Simulation summary

## ZnO
GW (G0W0 from PBE) results
theoretical band gap: 2.04 eV
observed: band gap 3.44 eV (0 K, direct)

## cubic BaSnO$_3$ (Pm-3m)
HSE06@PBE results
theoretical band gap: 2.50 eV
observed: band gap 2.99 eV (cubic perovskite, single crystal, 300 K, optical absorption)

## Cs$_2$AuInCl$_6$ (P4/mmm)
DFT (PBE) results
theoretical band gap: 0.00 eV

## In$_2$B$_3$N$_3$P$_2$ (Cm), at 5 GPa
HSE06@PBE results
theoretical band gap: 1.22 eV

## RbC$_8$ (P6/mmm), -3% biaxial strain in the (0001) plane
DFT (PBE) results
theoretical band gap: 0.00 eV
observed: unstrained RbC8 (phase not stated): band gap 0 eV (a metal, no gap)

## TiO$_2$ (P4$_2$/mnm), on the lattice of SnO2
GW (G0W0 from PBE) results
theoretical band gap: 2.55 eV
observed: unstrained TiO2 (rutile, P42/mnm): band gap 3.0 eV (direct)

## CdInAlO$_4$ (R3m), -2% uniaxial strain along [0001]
PBE+D3 results
theoretical band gap: 0.99 eV

## MgSnN$_2$ (R3m), at 10 GPa
HSE06 hybrid DFT results
theoretical band gap: 0.91 eV
observed: MgSnN2 (alloy, Fm-3m) at ambient pressure: band gap 2.3 eV

## InTaS$_2$Se$_2$, two-dimensional (2D) nanosheet
DFT (PBEsol) results
theoretical band gap: 0.40 eV

## Be$_3$ZnO$_3$S (Pm)
HSE06@PBE results
theoretical band gap: 2.57 eV

## LaScO3 (P-3m1), on the lattice of LaYO3
HSE06 hybrid DFT results
theoretical band gap: 4.63 eV
observed: unstrained LaScO3 (Pnma): band gap 6.0 eV (onset of optical conductivity)

## AlInN$_2$ (Cm)
MS2 results
theoretical band gap: 1.18 eV
observed: Al0.5In0.5N (alloy, wurtzite, P63mc): optical gap 2.56 eV (film, sputtered on sapphire, degenerate n-type 10^20-10^21 cm-3, Burstein-Moss shifted)

## InNbS$_3$, two-dimensional (2D) nanosheet, +1.5% biaxial strain in its plane
PBEsol+SOC results
theoretical band gap: 0.00 eV

## WSe$_2$ (Pnma), on the lattice of WTe2
rVV10 results
theoretical band gap: 0.00 eV
observed: unstrained WSe2 (P63/mmc): band gap 1.2 eV (indirect)

## Mg$_3$Al$_2$N$_4$ (C2/c), -1.5% uniaxial strain along [001]
PBE+D3(BJ) results
theoretical band gap: 2.97 eV

## Cd$_2$SSe (P-4m2)
rev-vdW-DF2 results
theoretical band gap: 0.57 eV